{"formula": "orthorhombic YAlTe3", "sg": "#40", "xc": "r2SCAN+rVV10", "density-of-states mass of the electrons [mₑ]": 1.02, "density-of-states mass of the holes [mₑ]": 0.69, "electrons' least distance to the next band, among the states near their edge [eV]": 0.14, "electron mass in the lightest direction [mₑ]": 0.20, "electron mass in the heaviest direction [mₑ]": 28.02, "distance from the electrons' edge to the other spin's [eV]": 0.00}
{"formula": "rock-salt CaTe", "sg": "Fm-3m", "xc": "AMSET without the carriers' screening of phonons (r2SCAN's bands fitted to HSE06's, with spin-orbit coupling)", "mobility of electrons at 600 K by AMSET [cm²/(V s)]": 23, "peak power factor with electrons at 600 K by AMSET [μW/(cm K²)]": 12.0, "Seebeck coefficient with 10¹⁹ electrons per cm³ at 600 K by AMSET [μV/K]": -371, "peak figure of merit with electrons at 600 K for an assumed lattice": 0.48, "mobility of electrons at 600 K by AMSET along the second-best axis [cm²/(V s)]": 23, "rate at which polar phonons scatter electrons in the pure crystal at 600 K [per ps]": 208.7}
{"formula": "MoZn6", "sg": "C2/m", "xc": "r2SCAN meta-GGA", "energy of formation [eV per atom]": 0.09}
{"formula": "trigonal K3NdSb2O6", "sg": "#147", "xc": "r2SCAN meta-GGA", "bulk modulus [GPa]": 39}
{"formula": "orthorhombic Zr2PtSi2", "sg": "#71", "xc": "r2SCAN+rVV10", "bulk modulus [GPa]": 179}
{"formula": "rhombohedral CdAlBiTe", "sg": "#160", "xc": "r2SCAN meta-GGA", "lattice thermal conductivity along a at 300 K by the Boltzmann equation in r2SCAN [W/(m K)]": 7.04, "lattice thermal conductivity along b at 300 K by the Boltzmann equation in r2SCAN [W/(m K)]": 7.04, "lattice thermal conductivity along c at 300 K by the Boltzmann equation in r2SCAN [W/(m K)]": 6.11, "free path beyond which half of the heat is carried at 300 K by the Boltzmann equation in r2SCAN [nm]": 100.0, "mean lattice thermal conductivity with one isotope of each element at 300 K by the Boltzmann equation in r2SCAN [W/(m K)]": 6.82, "share of the heat-carrying phonons' scattering that is by four-phonon collisions at 300 K by the Boltzmann equation in r2SCAN [%]": 24.0}
{"formula": "tetragonal BaAu2O4", "sg": "#88", "xc": "HSE06 hybrid DFT", "calculated least direct gap [eV]": 3.19, "calculated band gap with spin-orbit coupling [eV]": 3.09, "density [g/cm³]": 9.23, "energy above competing phases [meV/atom]": -183}
{"formula": "hexagonal Ti5Sn3O", "sg": "#193", "xc": "r2SCAN meta-GGA", "volume [Å³ per atom]": 16.6}
{"formula": "hexagonal CoAl6Si2", "sg": "#189", "xc": "phonons alone in r2SCAN, at 300 K", "mean free path of electrons at 300 K in r2SCAN, with any correction for spin-orbit coupling [nm]": 16.4, "phonon-limited resistivity at 300 K [μΩ cm]": 11.88}
{"formula": "Li3In2", "sg": "R-3m", "xc": "r2SCAN meta-GGA", "resistivity at 300 K [μΩ cm]": 11.7}
{"formula": "CaMg2N2", "sg": "P-3m1", "xc": "G0W0 with the Wannier-Mott model (from r2SCAN)", "remark": "with the binding by the Wannier-Mott model", "calculated optical gap by G0W0 and the Bethe-Salpeter equation [eV]": 3.68, "energy of the lowest direct exciton by G0W0 and the Bethe-Salpeter equation [eV]": 3.68, "measured": "band gap 3.2 eV (trigonal P-3m1, powder, 300 K, diffuse reflectance)"}
{"formula": "triclinic Ti8O13", "sg": "#2", "xc": "r2SCAN+U+rVV10, from the elastic constants", "longitudinal sound speed of a polycrystal [km/s]": 8.08, "shear sound speed of a polycrystal [km/s]": 4.08, "Debye temperature from the elastic constants [K]": 610}
{"formula": "orthorhombic YWN2", "sg": "#62", "xc": "r2SCAN+rVV10", "density [g/cm³]": 10.50, "energy above competing phases [meV/atom]": -36, "cohesive energy [eV/atom]": 6.90, "states at Fermi level [per eV per atom]": 0.06}
{"formula": "Cu2SiTe3", "sg": "Cc", "xc": "r2SCAN meta-GGA", "lattice thermal conductivity in its best direction at 300 K by the Boltzmann equation in r2SCAN [W/(m K)]": 6.49}
{"formula": "monoclinic Mo5Cr11", "sg": "#6", "case": "NM calculation", "xc": "r2SCAN+rVV10", "bulk modulus [GPa]": 274}
{"formula": "InGeSe3", "sg": "R-3", "case": "temperature: 600, bands: hse06, carriers: electrons, doping: 19", "xc": "AMSET without the carriers' screening of phonons (r2SCAN's bands fitted to HSE06's, with spin-orbit coupling)", "Seebeck coefficient with 10¹⁹ electrons per cm³ at 600 K by AMSET [μV/K]": -167, "peak power factor with electrons at 600 K by AMSET [μW/(cm K²)]": 5.2, "peak power factor with electrons at 600 K by AMSET along the best axis [μW/(cm K²)]": 6.2, "ratio of the best axis's peak power factor with electrons at 600 K by AMSET to the worst axis's at that doping": 2.0, "peak figure of merit with electrons at 600 K for an assumed lattice": 0.24}
{"formula": "tetragonal Bi2NiO6", "sg": "#136", "xc": "Boltzmann equation in r2SCAN", "remark": "without scattering by electrons or spins", "ratio of the best direction's lattice thermal conductivity to the worst's at 300 K by the Boltzmann equation in r2SCAN": 1.03, "lattice thermal conductivity in r2SCAN at 300 K in the worst direction [W/(m K)]": 9.68, "mean lattice thermal conductivity at 300 K by the Boltzmann equation in r2SCAN [W/(m K)]": 9.79}
{"formula": "tetragonal CdMnAl4Se8", "sg": "#81", "xc": "r2SCAN+rVV10", "shear modulus [GPa]": 21, "Young's modulus [GPa]": 55}
{"formula": "Sc2Al3", "sg": "Fdd2", "case": "(301) surface", "xc": "r2SCAN meta-GGA", "surface energy [J/m²]": 1.57}
{"formula": "trigonal CuScS2", "sg": "#156", "xc": "r2SCAN meta-GGA", "lattice thermal conductivity along a at 300 K by the Boltzmann equation in r2SCAN [W/(m K)]": 4.83, "lattice thermal conductivity along b at 300 K by the Boltzmann equation in r2SCAN [W/(m K)]": 4.83, "lattice thermal conductivity along c at 300 K by the Boltzmann equation in r2SCAN [W/(m K)]": 3.60, "free path beyond which half of the heat is carried at 300 K by the Boltzmann equation in r2SCAN [nm]": 64.2, "mean lattice thermal conductivity with one isotope of each element at 300 K by the Boltzmann equation in r2SCAN [W/(m K)]": 4.43, "share of the heat-carrying phonons' scattering that is by four-phonon collisions at 300 K by the Boltzmann equation in r2SCAN [%]": 11.0}
{"formula": "trigonal Hf2(CN2)N2", "sg": "#164", "case": "temperature: 300", "xc": "Boltzmann equation in the hybrid HSE06", "mean lattice thermal conductivity at 300 K by the Boltzmann equation in HSE06 [W/(m K)]": 3.36, "lattice thermal conductivity in its worst direction at 300 K by the Boltzmann equation in HSE06 [W/(m K)]": 3.31, "ratio of the best direction's lattice thermal conductivity to the worst's at 300 K by the Boltzmann equation in HSE06": 1.02, "mean width of the phonons, as a share of their frequency, at 300 K by the Boltzmann equation in HSE06 [%]": 4.29, "share of the lattice thermal conductivity that is tunnelling between modes at 300 K by the Boltzmann equation in HSE06 [%]": 8.65}
{"formula": "Ga3AlN4", "sg": "Cm", "xc": "B3LYP", "remark": "without LO-TO splitting", "top optical phonon [cm⁻¹]": 706}
{"formula": "emplectite BiCuS2", "xc": "r2SCAN with the gap of HSE06, with independent particles", "film's extinction coefficient k at 365 nm": 1.88, "film's refractive index n at 365 nm": 3.12}
{"formula": "orthorhombic HfSiTe3", "sg": "#62", "xc": "r2SCAN meta-GGA", "electron-phonon coupling λ with 0.05 electrons per atom in r2SCAN": 0.57, "logarithmic mean energy of the phonons that couple with 0.05 electrons per atom in r2SCAN [meV]": 7.1, "superconducting temperature by anisotropic theory with 0.05 electrons per atom in r2SCAN [K]": 1.6, "superconducting temperature with 0.05 electrons per atom in r2SCAN [K]": 1.4}
{"formula": "orthorhombic Dy4ZnS2", "sg": "#63", "xc": "r2SCAN meta-GGA", "bulk modulus [GPa]": 77}
{"formula": "Li2Ta4O11", "sg": "R-3c", "xc": "r2SCAN meta-GGA", "net moment [μB per atom]": 0.00}
{"formula": "tetragonal Sr2MgWO6 (100) surface", "xc": "r2SCAN meta-GGA", "surface energy [J/m²]": 1.23}
{"formula": "tetragonal SrSnO3", "sg": "I4/mcm", "case": "(001) surface", "xc": "r2SCAN meta-GGA", "surface energy [J/m²]": 1.30}
{"formula": "rhombohedral SrThN2", "sg": "#166", "xc": "HSE06 hybrid DFT", "calculated band gap [eV]": 1.90}
{"formula": "orthorhombic CaAu2Si", "sg": "#63", "xc": "r2SCAN meta-GGA", "calculated band gap [eV]": 0.00}
{"formula": "orthorhombic GaO", "sg": "#44", "xc": "r2SCAN meta-GGA", "net moment [μB per atom]": 0.00}
{"formula": "tetragonal ThTc2Si2", "sg": "#139", "xc": "r2SCAN meta-GGA", "volume [Å³ per atom]": 17.8}